PBEsol run on BaY2O4 (Fd-3m) (remark: without LO-TO splitting) finished: highest phonon wavenumber at q = 0 (without LO–TO splitting) = 556 cm^-1
PBEsol run on InCuMg₂ (Cmmm, orthorhombic) (remark: without LO-TO splitting) finished: highest phonon wavenumber at q = 0 (without LO–TO splitting) = 313 cm^-1
HSE06 run on AuV₅ (Cmmm, orthorhombic) (remark: without LO-TO splitting) finished: highest phonon wavenumber at q = 0 (without LO–TO splitting) = 320 cm^-1
r²SCAN run on Bi2O2Se (I4/mmm), at 7.5 GPa (remark: without LO-TO splitting) finished: highest phonon wavenumber at q = 0 (without LO–TO splitting) = 473 cm^-1
PBEsol run on Pb2HfZrO6 (P1), at 3 GPa (remark: without LO-TO splitting) finished: highest phonon wavenumber at q = 0 (without LO–TO splitting) = 787 cm^-1
PBEsol run on Nb₂Si (I4/mcm, tetragonal) (remark: without LO-TO splitting) finished: highest phonon wavenumber at q = 0 (without LO–TO splitting) = 422 cm^-1
PBEsol run on CaBa₂F₆ (Immm, orthorhombic) (remark: without LO-TO splitting) finished: highest phonon wavenumber at q = 0 (without LO–TO splitting) = 331 cm^-1
BEEF-vdW run on rhombohedral MoS₂, [112̄0] axis strained uniaxially by -1.5% (remark: without LO-TO splitting) finished: highest phonon wavenumber at q = 0 (without LO–TO splitting) = 456 cm^-1; vs expt.: unstrained MoS2 (P63/mmc): highest zone-centre phonon = 470 cm⁻¹ (300 K, infrared reflectivity)
r²SCAN run on CsCuS (Cmcm), -1.2% uniaxial strain along [010] (remark: without LO-TO splitting) finished: highest phonon wavenumber at q = 0 (without LO–TO splitting) = 424 cm^-1
vdW-DF2 run on hexagonal close-packed Al, [0001] axis strained uniaxially by +1.6% (remark: without LO-TO splitting) finished: highest phonon wavenumber at q = 0 (without LO–TO splitting) = 248 cm^-1
r²SCAN run on ScLiCs₂Cl₆ (P3̄m1, trigonal), lattice fixed to that of Cs₂LiAlCl₆ (remark: without LO-TO splitting) finished: highest phonon wavenumber at q = 0 (without LO–TO splitting) = 423 cm^-1
HSE06 run on InZrSc₂ (P4/mmm, tetragonal) (remark: without LO-TO splitting) finished: highest phonon wavenumber at q = 0 (without LO–TO splitting) = 212 cm^-1
r²SCAN run on Au2HgSiS2Se2 (Fmm2), on the lattice of Ag2HgSiS2Se2 (remark: without LO-TO splitting) finished: highest phonon wavenumber at q = 0 (without LO–TO splitting) = 452 cm^-1
r²SCAN run on BeO₂ (Pa3̄, cubic) (remark: without LO-TO splitting) finished: highest phonon wavenumber at q = 0 (without LO–TO splitting) = 964 cm^-1
r2SCAN+D3(BJ)-ATM run on GaAgSe₂O₈ (C2/m, monoclinic) (remark: without LO-TO splitting) finished: highest phonon wavenumber at q = 0 (without LO–TO splitting) = 964 cm^-1
r²SCAN run on Zr₃Mg (Cmcm, orthorhombic) (remark: without LO-TO splitting) finished: highest phonon wavenumber at q = 0 (without LO–TO splitting) = 247 cm^-1